Y2PSe (R-3m) by DFT (r2SCAN) => calculated electronic band gap 0.00 eV
cubic InMg₃ (Fm3̄m, cubic) by DFT-PBE => enthalpy of formation -0.04 eV/atom
tetragonal Ga₂MgY₂ (P4/mbm, tetragonal), wavelength: 633, thickness: 10 by PBE, for the best-conducting or the mean polarisation => lowest plasmon energy (best-conducting or mean polarization) 12.67 eV
orthorhombic Ir₂In₃CuS₈ (Imm2, orthorhombic) by DFT (r2SCAN) => calculated electronic band gap 0.67 eV
Li2MgBr4 (I-42m) by r²SCAN+rVV10 => dh 0.0 pC/N, maximum shear piezoelectric coefficient 21.7 pC/N, maximum thickness-shear electromechanical coupling coefficient k² 7.8 %
orthorhombic ZnCu₂ (Immm, orthorhombic) by DFT (r2SCAN) => enthalpy of formation -0.08 eV/atom
Tl2O (R-3m) by HSE06+D3 => calculated minimum direct band gap 1.05 eV, density ρ 10.86 g/cc, formation energy ΔEcp relative to the most competing phases -47 meV/atom [measured: density = 10.36 g/cm³ (rhombohedral)]
zircon-type samarium vanadate, temperature: 300 by DFT (r2SCAN) => r2SCAN-BTE phonon thermal conductivity at 300 K, maximised over all directions 10.41 W m-1 K-1, Tr(κL)/3 of the isotopically pure material at 300 K (BTE, r2SCAN functional) 9.01 W m-1 K-1, proportion of heat-carrying phonon scattering due to four-phonon interactions in an r2SCAN BTE calculation at 300 K 7 %, phonon MFP at 50% of cumulative κL at 300 K from the Boltzmann transport equation with r2SCAN 43.5 nm, a-axis lattice thermal conductivity at 300 K (r2SCAN, phonon BTE) 8.17 W m-1 K-1, lattice contribution to the thermal conductivity along b at 300 K (Boltzmann transport, r2SCAN meta-GGA) 8.17 W m-1 K-1
rhombohedral SnRbF₃ (R3m, rhombohedral) by hybrid DFT (HSE06) => calculated minimum direct band gap 5.59 eV
CuZnSn3P5 (P1) by r²SCAN+rVV10 => mean atomic volume 22.4 A^3/atom
trigonal magnesium gallium selenide (P3̄m1, trigonal) by an independent-particle absorption spectrum (r²SCAN+rVV10, shifted to HSE06's gap) => Δn(589 nm) 0.195, refractive index at 589 nm 2.72, calculated blueshift of the optical absorption onset from the electronic band gap 0.96 eV [measured: MgGa2Se4 (I-4): size of the birefringence = 0.048 (at 546 nm, polarizing microscope with Berek compensator)]
YNb3O6 (C2/m) by DFT (r2SCAN) => density ρ 5.94 g/cc, E_coh 6.78 eV/atom, total DOS at the Fermi energy 0.182 per eV per atom
LiCdInO3 (Imm2) by DFT (r2SCAN) => net magnetization 0.00 Bohr magnetons per atom
orthorhombic P₄S (Amm2, orthorhombic) by HSE06+D3 => calculated minimum direct band gap 2.06 eV, density ρ 2.53 g/cc, formation energy ΔEcp relative to the most competing phases 19 meV/atom
hexagonal SnZrS₂ (P6₃/mmc, hexagonal) by DFT-PBEsol => density ρ 4.96 g/cc, total DOS at the Fermi energy 0.46 per eV per atom
cubic La₃CaH₈ (Pm3̄m, cubic) by DFT (r2SCAN) => calculated electronic band gap 0.00 eV
monoclinic In₂Se₂S (Cc, monoclinic) by DFT-PBEsol => mean atomic volume 27.9 A^3/atom
tetragonal AgZr₂ (I4/mmm, tetragonal) by DFT (r2SCAN) => enthalpy of formation -0.10 eV/atom
monoclinic Ti₃Ba₄Si₃O₁₆ (Pc, monoclinic) by hybrid DFT (HSE06) => calculated electronic band gap 5.53 eV
stibnite (antimony sulfide) by r²SCAN+rVV10 => frequency of the lowest Γ-point optical mode -17 cm-1, max. Gamma-point phonon frequency (incl. LO/TO splitting) 335 cm-1
marcasite-type RuSb2 (Pnnm) by r²SCAN, quasi-harmonic to first order => r²SCAN orientation-averaged coefficient of linear thermal expansion at 300 K 7.3 ppm/K, r²SCAN mean coefficient of linear thermal expansion (CLTE) between 300 and 1000 K 7.6 ppm/K, r2SCAN Grüneisen parameter γ at 300 K 1.46
hexagonal Nb₃BaO₆ (P6̄2m, hexagonal) by r²SCAN+rVV10 => density ρ 5.72 g/cc, formation energy ΔEcp relative to the most competing phases 39 meV/atom, E_coh 6.87 eV/atom, total DOS at the Fermi energy 0.19 per eV per atom
Mg2Cu2GeSi (P4mm) by DFT (r2SCAN) => phonon contribution to the resistivity at T = 300 K along the best-conducting axis 6.92 μΩ·cm, electrical resistivity anisotropy ratio (max/min) 1.84, ρph(77 K) from Ziman's formula with r2SCAN 1.10 μΩ·cm, temperature coefficient of the phonon-limited resistivity at 300 K in r2SCAN 0.376 % per K, electron transport lifetime τtr at 300 K (Drude model, r2SCAN) 16.1 fs, plasma energy ħω_p (r2SCAN) 6.10 eV
trigonal ordered TlHg₀.₅Zn₀.₅S₂ (P3m1, trigonal) by r²SCAN+rVV10 => mean atomic volume 23.8 A^3/atom
monoclinic Au₃AgO₆ (Pc, monoclinic) by hybrid DFT (HSE06) => calculated minimum direct band gap 1.98 eV, calculated SOC-corrected band gap 1.73 eV
defect chalcopyrite cadmium thiogallate (I4̄, tetragonal) by DD-RSH-CAM with spin-orbit coupling => calculated smallest vertical gap relative to the band gap Eg, both from DD-RSH-CAM 0.00 eV
fluorite-type Sn₂Pt (Fm3̄m, cubic) by DFT (r2SCAN) => line resistivity at 8 nm linewidth and 300 K (square cross-section, r2SCAN) 23.0 μΩ·cm
HfNiSiH (P-6m2) by DFT-PBEsol => net magnetization 0.00 Bohr magnetons per atom
monoclinic AsOBr (P2₁, monoclinic) by r²SCAN+rVV10 => mean atomic volume 23.5 A^3/atom
tetragonal CuKCs₂O₂ (P4₂/mnm, tetragonal) by r²SCAN+rVV10 => mean atomic volume 25.2 A^3/atom
rhombohedral silver metavanadate (R3c, rhombohedral) by DFT (r2SCAN) => εs 17.3
monoclinic Hg₇Ag₂P₈Br₆ (C2/m, monoclinic) by DFT (r2SCAN) => conduction-band effective mass 0.58 mₑ